With DFT-r2SCAN, we obtain for Ta4Nb4Ru (space group No. 12) a cell volume per atom of 17 A^3/atom. With DFT-r2SCAN, we obtain for La5Cu4As4O4Cl2 (space group No. 139) a shear modulus of 40 GPa and an elastic modulus (E) of 104 GPa. Calculations on the (0001) face of CaNi3 (space group No. 166) with DFT-r2SCAN yield an E_surf of 1.2 J/m². Calculations on V4AlGeC2 (space group No. 187) with DFT-r2SCAN yield a magnetization M of 0.0 μ_B/atom. With HSEsol, we obtain for La4Ti3O12 (space group No. 148) a calculated direct band gap of 4.60 eV, a calculated energy gap including spin-orbit interaction of 4.57 eV, a crystallographic density D_x of 6.54 g/cm3 and a formation energy ΔE_cp relative to the most competing phases of 8 meV per atom. As measured, it has an optical gap of 3.9 eV (at an unstated temperature, from a diffuse-reflectance Tauc plot, on a powder) and a band gap of 3.95 eV (powder, diffuse reflectance onset). With r²SCAN+rVV10, we obtain for GaSeCl (space group Pnnm) a crystallographic density D_x of 4.07 g/cm3, a formation energy ΔE_cp relative to the most competing phases of -44 meV per atom and a cohesive energy per atom of 3.39 eV per atom. In the lab, GaSeCl (phase not stated) shows a density of 3.54 g/cm³. With r²SCAN+rVV10, against HSE06's band edges, we obtain for a Cl-for-Se substitution in SiSeS (space group No. 14) a donor transition level below the conduction band minimum of 1.73 eV, an acceptor ionization energy of 1.97 eV and a distance of the deepest charge transition level from the closer band edge of 1.73 eV. With DFT-HSE06, we obtain for Ba4In2O (space group No. 141) a calculated band gap E_g of 0.0 eV. Calculations on inverse spinel magnesium indate (space group No. 91) with DFT-r2SCAN yield an electronic contribution to the dielectric constant of 4.02, a minimum optical phonon frequency at q = 0 of 87 1/cm and an ω_max(Γ) with LO–TO splitting of 669 1/cm. With DFT-r2SCAN, we obtain for PbSi3 (space group No. 115) (face: (0 0 1)) (remark: with most of the surface rearranged) an area-averaged γ of the equilibrium crystal shape (ECS) of 0.70 J/m², an area fraction of the dominant facet family in the Wulff shape of 63 %, a flatness of the equilibrium crystal shape of 1.09, a Wulff shape elongation of 1, a degree of sphericity of the equilibrium crystal habit of 0.94 and a 5 nm particle formation energy of 0.421 eV per atom. Calculations on Zr2IrCu (space group No. 26) with DFT-r2SCAN yield a ΔE_f of -0.6 eV per atom. Calculations on ordered RhIn0.5Ga0.5 (space group No. 123) with DFT-r2SCAN yield a bulk modulus K of 188 GPa. Calculations on the (1 1 2) face of Pd12ZnBi3 (space group No. 123) with DFT-r2SCAN yield a work function Φ of 4.4 eV. With DFT-r2SCAN, we obtain for the (3 1 0) face of Ta2PtBe2 (space group No. 127) a work function Φ of 4.6 eV. With DFT-r2SCAN, we obtain for the (0 0 1) face of V3B4 (space group No. 71) a work function Φ of 3.9 eV. With DFT-r2SCAN, we obtain for Ti20Ga15Ge25F (space group No. 5) (ISPIN = 1) a ΔE_f of -0.5 eV per atom. With DFT-r2SCAN, we obtain for the (221) surface of Nb4NiSi (space group P4/mcc) (no spin) an E_surf of 2.7 J/m². Calculations on Nb3Tc2 (space group No. 123) with DFT-r2SCAN yield a Wulff shape elongation of 1, a flatness of the equilibrium crystal shape of 1, an area fraction of the dominant facet family in the Wulff shape of 36 %, an area-averaged γ of the equilibrium crystal shape (ECS) of 2.869 J/m², a 5 nm particle formation energy of 0.025 eV per atom and a degree of sphericity of the equilibrium crystal habit of 0.96. Calculations on antiperovskite Pr3InN with DFT-r2SCAN yield a crystallographic density D_x of 6.98 g/cm3, a formation energy ΔE_cp relative to the most competing phases of -104 meV per atom and a total DOS at the Fermi energy of 0.36 per eV per atom. With DFT-r2SCAN, we obtain for the (0001) face of InNbS2 (space group No. 187) a work function Φ of 3.8 eV. Calculations on the (0001) surface of Ca3Al2O6 (space group R-3) with DFT-r2SCAN yield an E_surf of 1.3 J/m². With DFT-r2SCAN, we obtain for the (0 0 1) face of ZrIrBe (space group No. 51) (slab: large) an energy of hydrogen adsorption with the regularized-restored SCAN (r²SCAN) functional of -0.944 eV. With DFT-r2SCAN, we obtain for Cd2TeO5 (space group No. 14) a calculated band gap E_g of 1.2 eV. Calculations on Ca16MnSn15O48 (space group No. 2) with r²SCANh yield a crystallographic density D_x of 5.55 g/cm3 and a formation energy ΔE_cp relative to the most competing phases of 6 meV per atom. Calculations on beta-MgMoO4 (space group C2/m) with DFT-r2SCAN yield a shear modulus of 34 GPa and an elastic modulus (E) of 92 GPa. Calculations on Sc4AsS3 (space group I4/mmm) with DFT-r2SCAN yield a bulk modulus K of 101 GPa. Calculations on the (1 0 0) face of spinel Lu2MgS4 with DFT-r2SCAN yield an E_surf of 0.7 J/m². Calculations on Li7NbO6 (space group No. 146) with DFT-HSE06 yield a calculated direct band gap of 5.70 eV, a calculated energy gap including spin-orbit interaction of 5.47 eV, a crystallographic density D_x of 3.10 g/cm3 and a formation energy ΔE_cp relative to the most competing phases of 37 meV per atom. With r²SCAN+rVV10, we obtain for AcMgTe (space group I4/mmm) a magnetization M of 0.0 μ_B/atom. With r²SCAN+rVV10, we obtain for NaCu3Te2 (space group No. 166) a crystallographic density D_x of 6.42 g/cm3, a formation energy ΔE_cp relative to the most competing phases of 55 meV per atom and a cohesive energy per atom of 3.37 eV per atom. Calculations on HfHS (space group No. 166) with r²SCAN+rVV10 yield a bulk modulus K of 54 GPa. Calculations on AgCd2GaSe4 (space group No. 8) with r²SCAN+rVV10 yield a ΔE_f of -0.6 eV per atom.